Simulation summary

tetragonal lutetium nickel borocarbide in I4/mmm, #139 by PET-OMAD-S (machine-learned potential) (remark: without LO-TO splitting) -> highest zone-center phonon 1305 cm-1
tetragonal Al5 Ta1 Ti1 W1 in P4/mmm, #123 by DFT (PBEsol) (remark: without LO-TO splitting) -> highest zone-center phonon 335 cm-1
cubic Pd1 Si1 W1 in F-43m, #216 by PET-OMat-S (machine-learned potential) (remark: without LO-TO splitting) -> highest zone-center phonon 215 cm-1
YPtBi in F-43m by DFT (PBEsol) (remark: without LO-TO splitting) -> highest zone-center phonon 164 cm-1
tetragonal magnesium germanium nitride in I-42d, #122 by PET-OMAD-S (machine-learned potential) (remark: without LO-TO splitting) -> highest zone-center phonon 726 cm-1
trigonal Ag1 Al1 Cu1 in P3m1, #156 by SevenNet-0 (machine-learned potential) (remark: without LO-TO splitting) -> highest zone-center phonon 321 cm-1
AgI in F-43m by DFT (PBEsol) (remark: without LO-TO splitting) -> highest zone-center phonon 107 cm-1 [observed: AgI (P63mc): highest zone-centre phonon 112 cm⁻¹ (nanostructure, Raman scattering)]
D03 Cu3Al, +0.8% biaxial strain in the (001) plane by DFT (PBEsol) (remark: without LO-TO splitting) -> highest zone-center phonon 298 cm-1